Within DFT-PBEsol, ordered Sc3Cu2Al0.5In0.5 (space group #47) (remark: doubtful: it relaxed to a cell whose proportions differ from the given one's by over 8%) is found to have a mean atomic volume of 17.9 Å3/atom.

Within DFT-PBEsol, molybdenum dioxide (MoO2) (space group #205) (+3.6% shear, axes [001] and [110]) is found to have a total magnetic moment per atom of 0.61 μB/atom.

Within DFT-PBEsol, SnGeSe2 (space group R-3m) (+3% uniaxial strain along [11-20], other dimensions held) is found to have an E(ε) − E(0) of 6.662 meV atom⁻¹ and a uniaxial tensile stress (negative in compression) of 3.001 GPa.

ordered AgAl0.5Ga0.5S0.5Te1.5 (space group #1) was studied in DFT-HSE06, where its ΔHf equals -0.50 eV/atom.

Within DFT-PBEsol, Ta2TiSi3C6 (space group #156) (+3% equibiaxial strain in (11-20)) is found to have an E(ε) − E(0) of 26.98 meV atom⁻¹ and a mean in-plane stress (negative in compression) of 11.86 GPa.

Within DFT-r2SCAN, Li5SbO5 (space group #12) is found to have a mean atomic volume of 9.6 Å3/atom. Measurements on it find a volume of 9.64 Å³/atom (diffraction).

RbKBrI (space group P4/mmm) (+1.6% biaxial strain in the (110) plane) was studied in DFT (LDA), where its mean atomic volume equals 40.4 Å3/atom.

Within DFT-r2SCAN, Ta12FeOs3 (space group #139) is found to have a total magnetic moment per atom of 0.06 μB/atom.

Ca2MgAu2 (space group Immm) was studied in DFT-PBEsol, where its mean atomic volume equals 23.8 Å3/atom.

Within optB86b-vdW, Mn5Ga (space group #65) is found to have a total magnetic moment per atom of 0.56 μB/atom.

TlIrCrO6 (space group P312) was studied in SOGGA (remark: doubtful), where its density of states N(E) averaged over approximately EF ± 0.2 eV equals 0.613 states/eV per atom, its spin polarisation of the electronic states near the Fermi level equals 27.74 % and its maximum atom-resolved spin moment equals 1.573 μB.

RuNi3 (space group #221) (fixed RuPd3 cell) was studied in DFT-r2SCAN, where its B0 equals 59 GPa.

Zr2Mo2CN3 (space group #44) (+1% [010] uniaxial strain) was studied in DFT-PBEsol, where its density of states N(E) averaged over approximately EF ± 0.2 eV equals 0.426 states/eV per atom, its E(ε) − E(0) equals 1.971 meV atom⁻¹ and its uniaxial tensile stress (negative in compression) equals 5.774 GPa.

Within DFT-r2SCAN, La4AgZn2Al (space group #12) (C2/m ordered phase) is found to have a density of states N(E) averaged over approximately EF ± 0.4 eV of 0.856 states/eV per atom.

Sr4GeSeBr2 (space group #10) was studied in DFT-PBEsol, where its wavenumber of the lowest-lying optical phonon at the Brillouin zone centre (negative if imaginary) equals 51.00 cm⁻¹, its power reflection coefficient at 589 nm equals 27.54 %, its index of refraction n for 589 nm light equals 2.696, its k (589 nm) equals 1.106, its index of refraction n for 193 nm light equals 1.929 and its k (193 nm) equals 1.184.

Within BEEF-vdW, RuIrCo4 (space group #12) is found to have a density of states N(E) averaged over approximately EF ± 0.2 eV of 1.379 states/eV per atom, a spin polarisation of the electronic states near the Fermi level of -43.12 % and a maximum atom-resolved spin moment of 1.866 μB.